First-principles data

Formula; Symmetry; experiment; Functional; Result
MnSiTa; P6̄2m, hexagonal; -; r2SCAN; atomic volume 14 Å³/atom
MgNiNpO₆; C2/c, monoclinic; -; r2SCAN+U; formation energy -2.2 eV/atom
AuGa₂Ti₂; P4/mbm, tetragonal; -; r2SCAN; ρλ along the worst axis 49.6 ×10⁻¹⁶ Ω m²
ordered MgHf₀.₅Zr₀.₅; P2₁/m, monoclinic; -; r2SCAN; "real part of the dielectric function at 633 nm -4.0; ε_2 at 633 nm 28"
SnSr₂; Pnma, orthorhombic; volume = 37.95 Å³/atom (diffraction); r2SCAN; atomic volume 38 Å³/atom
AsAuTe; Pca2₁, orthorhombic; -; r2SCAN+rVV10; "dE_g/dP -140 meV/GPa; computed slope of E_g versus the natural logarithm of volume 4.10 eV; computed rate of change of the minimum vertical gap with the natural logarithm of volume 2.74 eV; inverse volume compressibility 29.4 GPa"
CuLa₂Ni₃Si₄; P4̄m2, tetragonal; -; r2SCAN; "real part of the dielectric function at 633 nm -0.37; ε_2 at 633 nm 12"
F₅ScSn; C2/c, monoclinic; -; r2SCAN + spin-orbit coupling; "spin splitting of the valence band 0.00 meV; valence-band spin-splitting constant 0.00 eV Å; spin splitting of the conduction band 0.00 meV; CB spin-splitting coefficient α 0.00 eV Å"
Br₂Ni₅O₁₂Te₄; C2/c, monoclinic; -; r2SCAN+U+rVV10; magnetic moment per atom 0.0 μB per atom
CuZn5Ga; C2/c; -; r2SCAN; "CIE 1976 lightness 90; colour parameter a* 0.00; b* (CIELAB color) -2; CIELAB chroma C* 2"
Li7Co5O12; P-1; -; r2SCAN+U shifted to the HSE06 gap; "n(0) 2.36; optical permittivity ε_opt 5.56; refractive index at a wavelength of 589 nm 2.53; double refraction at long wavelengths 0.253; refractive-index anisotropy at 589 nm 0.305; lowest photon energy with direct absorption coefficient α_dir ≥ 1 μm⁻¹ 2.53 eV"
titanium diantimonide (TiSb₂); Pnma, orthorhombic; -; r2SCAN; shortest Ti–Sb bond length 2.81 Å